Computed values

Formula; Space group; Case; Method; Remark; Result; experiment
Ga3AlAs4; R3m; -1% uniaxial strain along [1-100]; PBEsol; -; average transverse strain 0.241 %; -
WMo3Se2Te6; Imm2, orthorhombic; under +2.25% shear between [001] and [100]; r2SCAN+rVV10; -; average electron effective mass 0.78 m0; -
BiSbS3; -; sheet, -0.8% biaxial strain in its plane; LDA; -; "energy relative to the unstrained structure 1.221 meV per atom; average in-plane stress σ2D (+ tensile, − compressive) -0.841 N/m"; -
Mg3CdZn4O8; Pm, monoclinic; -; vdW-DF2; doubtful: it includes the strain energy of another functional's geometry; ΔEf -2.2 eV per atom; -
K2AuAs; Cmcm, orthorhombic; -2% isotropic strain within the (001) plane; PBEsol; -; frequency of the lowest Γ-point optical mode (negative values denote imaginary frequencies) 45.67 cm-1; -
Cs2TiBrI5; I4mm, tetragonal; -; PET-OMAD-S (machine-learned potential); -; elastic stiffness constant C44 8.30 GPa; -
ferroelectric orthorhombic zirconia; -; +0.5% isotropic strain within the (001) plane; PBEsol; -; calculated direct band gap 3.990 eV; unstrained ZrO2 (monoclinic, P21/c): smallest direct gap 5.3 eV (electron energy loss spectroscopy)
GeSi5N8; I-4, tetragonal; -; LDA; -; calculated bandgap energy 3.3 eV; -